Simulation summary

We ran r2SCAN+D3(BJ) on YOI (R$\bar{3}$m) and found that its a is 3.904 angstrom, its cell parameter along the c axis is 32.03 angstrom, its crystallographic density D$_{x}$ is 5.463 g/cm^3, its nearest-neighbor distance averaged over all atoms is 2.539 angstrom and its average distance from I to its 3 nearest neighbors is 3.128 angstrom.
When SrRu2P2 (I4/mmm) is calculated with GGA-PBEsol, the a is 4.022 angstrom, the cell parameter along the c axis is 10.95 angstrom, the crystallographic density D$_{x}$ is 6.590 g/cm^3, the nearest-neighbor distance averaged over all atoms is 2.499 angstrom and the average distance from Sr to its 16 nearest neighbors is 3.332 angstrom. When it is measured, a = 4.033, c = 11.135 Å (diffraction).
When SiP (R3m) is calculated with r2SCAN+D3(BJ), the a is 3.504 angstrom, the cell parameter along the c axis is 22.86 angstrom, the crystallographic density D$_{x}$ is 2.421 g/cm^3, the nearest-neighbor distance averaged over all atoms is 2.254 angstrom, the shortest center-to-vertex distance in the P coordination polyhedron is 2.254 angstrom and the largest P–ligand distance in the first coordination shell is 2.254 angstrom. In the lab, SiP (Cmc21) shows a density of 2.4 g/cm³ (powder).
When HAlO$_{2}$ (R3m) is calculated with GGA-PBEsol, the a is 2.861 angstrom, the cell parameter along the c axis is 13.13 angstrom, the crystallographic density D$_{x}$ is 3.210 g/cm^3 and the nearest-neighbor distance averaged over all atoms is 1.366 angstrom. Experimentally, HAlO2 (phase not stated) has a density of 3.014 g/cm³.
We ran r2SCAN meta-GGA on RhPtGe (F$\bar{4}$3m) and found that its a is 5.753 angstrom, its crystallographic density D$_{x}$ is 12.93 g/cm^3 and its nearest-neighbor distance averaged over all atoms is 2.491 angstrom.
We ran r2SCAN meta-GGA on SrCu2Sn2 (C2/m) (-1% uniaxial strain along [001]) and found that its a is 11.30 angstrom, its b-axis length is 4.332 angstrom, its cell parameter along the c axis is 4.787 angstrom, its crystallographic density D$_{x}$ is 6.741 g/cm^3, its nearest-neighbor distance averaged over all atoms is 2.710 angstrom and its shortest center-to-vertex distance in the Sr coordination polyhedron is 3.186 angstrom. Measurements on SrCu2Sn2 (C2/m) find a = 11.197, b = 4.322, c = 4.859 Å (single crystal, diffraction, on the paper's own axes).
When ilmenite-type LiAsO$_{3}$ is calculated with r2SCAN meta-GGA, the a is 4.816 angstrom, the cell parameter along the c axis is 14.12 angstrom, the crystallographic density D$_{x}$ is 4.561 g/cm^3 and the nearest-neighbor distance averaged over all atoms is 1.858 angstrom. In the lab, it shows a = 4.808, c = 14.21 Å (diffraction). In the lab, LiAsO3 (C2/c) shows a density of 3.66 g/cm³ (single crystal, pycnometry).
We ran r2SCAN meta-GGA on La$_{2}$PdZnAs$_{2}$O$_{2}$ (P$\bar{4}$m2) ((110) in-plane biaxial strain of +1.6%) and found that its a is 4.114 angstrom, its cell parameter along the c axis is 9.053 angstrom, its crystallographic density D$_{x}$ is 6.846 g/cm^3, its nearest-neighbor distance averaged over all atoms is 2.469 angstrom, its shortest center-to-vertex distance in the As coordination polyhedron is 2.549 angstrom and its largest As–ligand distance in the first coordination shell is 2.549 angstrom.
When CdHg3Te4 (R3m) (at 2 GPa) is calculated with r2SCAN meta-GGA, the a is 4.581 angstrom, the cell parameter along the c axis is 44.78 angstrom, the crystallographic density D$_{x}$ is 7.496 g/cm^3, the nearest-neighbor distance averaged over all atoms is 2.801 angstrom, the shortest center-to-vertex distance in the Cd coordination polyhedron is 2.798 angstrom and the largest Cd–ligand distance in the first coordination shell is 2.800 angstrom.
When HfSSe (P3m1) (pressure: 4 GPa) is calculated with r2SCAN+D3(BJ), the a is 3.630 angstrom, the cell parameter along the c axis is 22.84 angstrom, the crystallographic density D$_{x}$ is 7.379 g/cm^3, the nearest-neighbor distance averaged over all atoms is 2.569 angstrom, the shortest center-to-vertex distance in the S coordination polyhedron is 2.517 angstrom and the largest S–ligand distance in the first coordination shell is 2.531 angstrom.
When CuO (P4$_{2}$/mmc) (+1.2% [001] uniaxial strain) is calculated with r2SCAN meta-GGA, the a is 2.878 angstrom, the cell parameter along the c axis is 5.187 angstrom, the crystallographic density D$_{x}$ is 6.147 g/cm^3, the nearest-neighbor distance averaged over all atoms is 1.937 angstrom, the shortest center-to-vertex distance in the O coordination polyhedron is 1.937 angstrom and the largest O–ligand distance in the first coordination shell is 1.937 angstrom. Experiment gives unstrained CuO (monoclinic, C2/c) a density of 6.4 g/cm³ (298 K).
We ran r2SCAN meta-GGA on LaCo$_{3}$Pd$_{2}$ (Cmmm) and found that its a is 5.517 angstrom, its b-axis length is 8.751 angstrom, its cell parameter along the c axis is 4.053 angstrom, its crystallographic density D$_{x}$ is 8.969 g/cm^3, its nearest-neighbor distance averaged over all atoms is 2.536 angstrom and its shortest center-to-vertex distance in the Co coordination polyhedron is 2.347 angstrom.
We ran GGA-PBEsol on AgBSe$_{2}$ (Cc) (pressure: 4 GPa) and found that its a is 4.186 angstrom, its b-axis length is 13.30 angstrom, its cell parameter along the c axis is 5.668 angstrom, its crystallographic density D$_{x}$ is 6.199 g/cm^3 and its nearest-neighbor distance averaged over all atoms is 2.087 angstrom.
We ran r2SCAN meta-GGA on TaMn$_{4}$Ru (F$\bar{4}$3m) ((111) in-plane biaxial strain of +2%) and found that its a is 6.685 angstrom, its crystallographic density D$_{x}$ is 11.17 g/cm^3, its nearest-neighbor distance averaged over all atoms is 2.440 angstrom, its shortest center-to-vertex distance in the Mn coordination polyhedron is 2.299 angstrom, its largest Mn–ligand distance in the first coordination shell is 2.406 angstrom and its out-of-plane strain normal to (111) is -1.561 %.
When ZrNbSe$_{4}$ (I$\bar{4}$m2) (-1% [001] uniaxial strain) is calculated with GGA-PBEsol, the a is 5.180 angstrom, the cell parameter along the c axis is 10.04 angstrom, the crystallographic density D$_{x}$ is 6.162 g/cm^3, the nearest-neighbor distance averaged over all atoms is 2.593 angstrom, the shortest center-to-vertex distance in the Nb coordination polyhedron is 2.594 angstrom and the largest Nb–ligand distance in the first coordination shell is 2.609 angstrom.
We ran GGA-PBEsol on NaCl-type InAs and found that its a is 5.647 angstrom, its crystallographic density D$_{x}$ is 6.999 g/cm^3, its nearest-neighbor distance averaged over all atoms is 2.823 angstrom and its average distance from As to its 6 nearest neighbors is 2.823 angstrom. Experiment gives InAs (F-43m) a density of 5.67 g/cm³.
When NaSnN (P6$_{3}$mc) is calculated with r2SCAN+D3(BJ), the a is 3.317 angstrom, the cell parameter along the c axis is 10.73 angstrom, the crystallographic density D$_{x}$ is 5.056 g/cm^3 and the nearest-neighbor distance averaged over all atoms is 2.286 angstrom. In experiments on it, a = 3.331, c = 10.892 Å (220 K, diffraction).
We ran r2SCAN meta-GGA on In2AlN3 (P-3m1) (+0.8% biaxial strain in the (0001) plane) and found that its a is 3.176 angstrom, its cell parameter along the c axis is 7.781 angstrom, its crystallographic density D$_{x}$ is 7.298 g/cm^3, its nearest-neighbor distance averaged over all atoms is 2.214 angstrom, its shortest center-to-vertex distance in the N coordination polyhedron is 2.136 angstrom and its largest N–ligand distance in the first coordination shell is 2.319 angstrom.
When Ac4N2O3 (C2/m) is calculated with GGA-PBEsol, the a is 12.58 angstrom, the b-axis length is 3.806 angstrom, the cell parameter along the c axis is 9.679 angstrom, the crystallographic density D$_{x}$ is 8.598 g/cm^3, the nearest-neighbor distance averaged over all atoms is 2.486 angstrom and the angle β between the conventional lattice vectors a and c is 124.9 degrees.
When Pd5SnSe2 (I4/mmm) (+3% biaxial strain in the (001) plane) is calculated with r2SCAN+D3(BJ), the a is 4.099 angstrom, the cell parameter along the c axis is 17.35 angstrom, the crystallographic density D$_{x}$ is 9.213 g/cm^3, the nearest-neighbor distance averaged over all atoms is 2.571 angstrom, the shortest center-to-vertex distance in the Pd coordination polyhedron is 2.496 angstrom and the largest Pd–ligand distance in the first coordination shell is 2.899 angstrom.
When AlGe$_{2}$Sb (I$\bar{4}$2d) ((001) in-plane biaxial strain of -0.8%) is calculated with HSE06 hybrid DFT, the a is 5.898 angstrom, the cell parameter along the c axis is 12.05 angstrom, the crystallographic density D$_{x}$ is 4.657 g/cm^3, the nearest-neighbor distance averaged over all atoms is 2.535 angstrom, the shortest center-to-vertex distance in the Ge coordination polyhedron is 2.494 angstrom and the largest Ge–ligand distance in the first coordination shell is 2.657 angstrom.
When NbRhSn half-Heusler (+0.75% [111] uniaxial strain) is calculated with r2SCAN meta-GGA, the a is 6.174 angstrom, the crystallographic density D$_{x}$ is 8.877 g/cm^3, the nearest-neighbor distance averaged over all atoms is 2.669 angstrom, the shortest center-to-vertex distance in the Rh coordination polyhedron is 2.667 angstrom, the largest Rh–ligand distance in the first coordination shell is 2.692 angstrom and the mean transverse strain ε$_{trans}$ is -0.232 %. Measurements on unstrained NbRhSn (AgAsMg type, F-43m) find a density of 9.06 g/cm³ (powder, X-ray density). Measurements on unstrained NbRhSn (MgAgAs type, F-43m) find a = 6.132 Å.
We ran HSE06 hybrid DFT on WO$_{3}$ (Pbcm) (-0.75% [100] uniaxial strain) and found that its a is 3.872 angstrom, its b-axis length is 7.696 angstrom, its cell parameter along the c axis is 7.428 angstrom, its crystallographic density D$_{x}$ is 6.958 g/cm^3, its nearest-neighbor distance averaged over all atoms is 1.788 angstrom and its shortest center-to-vertex distance in the O coordination polyhedron is 1.752 angstrom. Measurements on unstrained WO3 (monoclinic, P21/c) find a density of 7.2 g/cm³.
When ordered CdS$_{0.5}$Se$_{0.5}$ (I4$_{1}$/amd) ((001) in-plane biaxial strain of +0.75%) is calculated with r2SCAN meta-GGA, the a is 5.618 angstrom, the cell parameter along the c axis is 11.07 angstrom, the crystallographic density D$_{x}$ is 6.388 g/cm^3, the nearest-neighbor distance averaged over all atoms is 2.719 angstrom, the shortest center-to-vertex distance in the Cd coordination polyhedron is 2.689 angstrom and the largest Cd–ligand distance in the first coordination shell is 2.845 angstrom.
When Ge$_{3}$TaC (Pm$\bar{3}$m) is calculated with r2SCAN meta-GGA, the a is 4.237 angstrom, the crystallographic density D$_{x}$ is 8.972 g/cm^3, the nearest-neighbor distance averaged over all atoms is 2.294 angstrom and the average distance from Ge to its 2 nearest neighbors is 2.118 angstrom.
We ran r2SCAN meta-GGA on TaVGa2 (Amm2) (-0.8% biaxial strain in the (001) plane) and found that its a is 3.695 angstrom, its b-axis length is 3.293 angstrom, its cell parameter along the c axis is 9.991 angstrom, its crystallographic density D$_{x}$ is 10.14 g/cm^3, its nearest-neighbor distance averaged over all atoms is 2.486 angstrom and its shortest center-to-vertex distance in the V coordination polyhedron is 2.585 angstrom.
When Ti$_{4}$TaWAl$_{6}$ (C2/m) is calculated with r2SCAN meta-GGA, the a is 7.941 angstrom, the b-axis length is 8.163 angstrom, the cell parameter along the c axis is 6.206 angstrom, the crystallographic density D$_{x}$ is 6.257 g/cm^3, the nearest-neighbor distance averaged over all atoms is 2.771 angstrom and the angle β between the conventional lattice vectors a and c is 108.7 degrees.
When HfPdZn$_{2}$ (F$\bar{4}$3m) is calculated with r2SCAN meta-GGA, the a is 6.321 angstrom, the crystallographic density D$_{x}$ is 10.93 g/cm^3 and the nearest-neighbor distance averaged over all atoms is 2.737 angstrom.
We ran r2SCAN meta-GGA on LaScO$_{2}$S (P4mm) and found that its a is 3.963 angstrom, its cell parameter along the c axis is 5.850 angstrom, its crystallographic density D$_{x}$ is 4.481 g/cm^3 and its nearest-neighbor distance averaged over all atoms is 2.236 angstrom.
When InGa$_{4}$PAs$_{4}$ (R3m) is calculated with HSE06 hybrid DFT, the a is 4.044 angstrom, the cell parameter along the c axis is 49.73 angstrom, the crystallographic density D$_{x}$ is 5.122 g/cm^3, the nearest-neighbor distance averaged over all atoms is 2.450 angstrom, the shortest center-to-vertex distance in the P coordination polyhedron is 2.372 angstrom and the largest P–ligand distance in the first coordination shell is 2.445 angstrom.
When Sr$_{2}$CaO$_{3}$ (P$\bar{3}$m1) ((0001) in-plane biaxial strain of -0.5%) is calculated with r2SCAN meta-GGA, the a is 3.551 angstrom, the cell parameter along the c axis is 8.791 angstrom, the crystallographic density D$_{x}$ is 4.553 g/cm^3, the nearest-neighbor distance averaged over all atoms is 2.505 angstrom, the shortest center-to-vertex distance in the Ca coordination polyhedron is 2.458 angstrom and the largest Ca–ligand distance in the first coordination shell is 2.458 angstrom.
We ran GGA-PBEsol on Ac$_{4}$Se$_{3}$STe$_{2}$ (Cm) (+0.5% [010] uniaxial strain) and found that its a is 17.97 angstrom, its b-axis length is 4.991 angstrom, its cell parameter along the c axis is 8.600 angstrom, its crystallographic density D$_{x}$ is 7.023 g/cm^3, its nearest-neighbor distance averaged over all atoms is 3.069 angstrom and its shortest center-to-vertex distance in the S coordination polyhedron is 2.934 angstrom.